First-principles data

With HSE03, we obtain for CuKTe (Cmcm) (remark: doubtful: it relaxed to a cell whose proportions differ from the given one's by over 8%) a mean atomic volume of 44 A^3/atom. Measurements on CuKTe (P63/mmc) find a volume of 28.57 Å³/atom (diffraction).

Calculations on Zr<sub>2</sub>S (P-3m1) with PET-OMat-S (machine-learned potential) yield a mean atomic volume of 20 A^3/atom.

With HSE06+D3(BJ), we obtain for Ga<sub>3</sub>TeSe<sub>2</sub> (Cm) a calculated band gap of 1.3 eV.

With vdW-DF-C09, we obtain for 1T-NbSe<sub>2</sub> a frequency of the lowest Γ-point optical mode (negative values denote imaginary frequencies) of 144.9 1/cm.

With PBEsol, we obtain for KIBr (C2/m) (remark: doubtful) a direction-averaged hole mass m<sub>h</sub> (harmonic mean) of 1.866 m₀.

Calculations on TiMoSb (I4mm) with RPA@r2SCAN yield a formation energy of -0.2 eV atom⁻¹.

Calculations on Hg2GaAl (C2/m) with r2SCAN (remark: doubtful) yield a mean Fermi velocity ⟨v<sub>F</sub>⟩ of 11.82 10⁵ m/s.

With r2SCAN, we obtain for InNiFeNb (Imm2) a theoretical density of 9.051 g/cc, a mean NN distance of 2.678 Å and a mean nearest-neighbour (NN) distance of indium for a coordination number of 8 of 2.678 Å.

With PBEsol, we obtain for NaRuF6 (R-3) (remark: doubtful: it relaxed to a cell whose proportions differ from the given one's by over 8%) a formation energy of -2.1 eV atom⁻¹.

With PBEsol, we obtain for CrMo<sub>2</sub>VO<sub>6</sub> (R3) (remark: without LO-TO splitting) a highest-frequency Γ mode without LO–TO splitting of 692 1/cm.

Calculations on half-Heusler IrTiAs (F-43m) (at 8 GPa) with HSE06 yield a mean atomic volume of 16 A^3/atom.

With PBEsol, we obtain for YSbO3 (R3m) a mean atomic volume of 17 A^3/atom.

With PBEsol, we obtain for TiNbMoRu (F-43m) a mean atomic volume of 15 A^3/atom.

Calculations on Ru2PtCuAl2 (C2) with PBEsol yield a bulk modulus K of 219 GPa.

With PBEsol, we obtain for RuCo2GeSi2 (P4mm) a total magnetic moment per atom of 0.1 μB/atom.

With HSE06, we obtain for Ag<sub>2</sub>SiS<sub>3</sub> (Cc) a calculated minimum vertical band gap of 2.471 eV.

With HSE06, we obtain for HfZrMo2 (P4/mmm) a formation energy of 0.2 eV atom⁻¹.

Calculations on SnIn<sub>2</sub>CdO<sub>6</sub> (R3) with r2SCAN yield a frequency of the lowest Γ-point optical mode (negative values denote imaginary frequencies) of 105.8 1/cm, a mean high-frequency relative permittivity of 4.438 and a n<sub>avg</sub> (long-wavelength limit, mean over directions) of 2.107.

With r2SCAN, we obtain for Sc<sub>2</sub>O<sub>2</sub>S (P-3m1) a conduction-band effective mass of 0.80 m₀.

With PBEsol, we obtain for AlPd<sub>2</sub>Mg<sub>2</sub> (Immm) an aggregate compressional wave velocity V<sub>P</sub> of 5.012 km s⁻¹, a transverse sound velocity v<sub>t</sub> of the polycrystalline aggregate of 2.523 km s⁻¹ and an elastic-constant Debye temperature T<sub>D</sub> of 326.4 K.

Calculations on V<sub>2</sub>PtS<sub>4</sub>Se<sub>2</sub> (C2/m) (on the lattice of PtNb2S4Se2) with rVV10 yield a DOS within ~0.2 eV of E<sub>F</sub> of 0.235 states/eV per atom.

With HSE06, we obtain for C15 V<sub>2</sub>Ta (Fd-3m) (-1.6% biaxial strain in the (111) plane) a mean atomic volume of 15 A^3/atom. Experimentally, unstrained V2Ta (Fd-3m) has a volume of 15.29 Å³/atom (diffraction).

With HSE06, we obtain for Na4H4TeS3 (Cm) a calculated band gap of 1.7 eV.

With HSE06+SOC, we obtain for CuGdO<sub>2</sub> (P6<sub>3</sub>/mmc) (at 4.5 GPa) a maximum spin magnetic moment on a single atom of 6.790 μB and a maximum absolute local orbital moment of 0.012 μB.